Within r²SCAN, orthorhombic anhydrous magnesium sulfate (space group Pmn2_1) is found to have a Vzz(Mg) of -1.03 ×10²¹ V/m², an asymmetry parameter of the electric field gradient at Mg of 0.80, a magnitude of CQ(Mg) of 4.96 MHz, a highest-frequency Mg NQR line of 1.36 MHz, a Vzz(S) of -2.62 ×10²¹ V/m² and an asymmetry parameter of the electric field gradient at S of 0.01. In the lab, MgSO4 (Cmcm) shows a field gradient asymmetry of 0.91 (for S, by solid-state NMR).